DFT results

According to LDA, a Se-for-Pb substitution (site 1 of 2) in red lead (Pbam, orthorhombic) (1 in 12) (remark: doubtful: it includes the strain energy of another functional's geometry) has a substitution energy E_sub of 1.4 eV.

According to r2SCAN+D3(BJ), Br substituting for I in ZrVI6 (P-31m) (1 in 18) (remark: not the ground state) has a computed largest spacing between adjacent energy levels near the Fermi level of 0.745 eV and a computed energy gap between occupied and unoccupied states of 0.745 eV.

At the HSE level, the (11-20) surface of TaSnSe2 (P-6m2) (5.1 Å film) (remark: doubtful) shows a DOS within ~0.2 eV of E_F of 0.545 states/eV per atom.

At the GAM level, a neutral vacant Y site (next to 4 Pd and 4 Zn) in Y3Pd2Zn (P-3m1, trigonal) (36-atom cell, from the pure elements) (remark: doubtful: it includes the strain energy of another functional's geometry) shows an E_form of 2.7 eV.

At the r2SCAN+D3(BJ) level, a neutral vacant Se site in ZrPtSe2Te2 (P-3m1, trigonal) (24-atom cell, from the pure elements) shows an E_form of 3.9 eV.

At the SCAN+rVV10 level, the (111) surface of Ra2Sn (Fm-3m) (4.9 Å film) shows a conduction band minimum below the vacuum level of 2.2 eV.

According to GGA-PBEsol, CrCo5Ga4 (P4/mmm) has a DOS within ~0.2 eV of E_F of 0.621 states/eV per atom, a spin polarization around the Fermi energy of 51.56 % and a largest single-site spin moment (m_max) of 1.427 μB.

According to HSEsol, a (100) slab of TiV5 (Cmmm, orthorhombic) (4.3 Å film) has a DOS within ~0.2 eV of E_F of 0.725 states/eV per atom.

At the GGA-PBEsol level, a (11-20) slab of RhPt2Ga2 (P-3m1, trigonal) (8.2 Å film) shows a WF of 4.9 eV.

At the LDA level, a (010) slab of CsRbIn2O2 (Cm, monoclinic) (7.1 Å film) (remark: doubtful: the cells may differ in a second way, such as a distortion that only some of them made, so their differences needn't come from the stated change) shows a conduction band minimum below the vacuum level of 2.3 eV.

At the WC level, a (110) slab of L10 PtHg (8.4 Å film) shows a WF of 4.1 eV.

At the HSE06@PBE level, a sheet of 4H-lead iodide (2 layers) shows a computed band gap E_g of 3.1 eV. Experimentally, PbI2 (P63mc) has an optical gap of 2.58 eV (nanostructure, 3 layers, 3 nm, 4 K, exciton photoluminescence peak wavelength).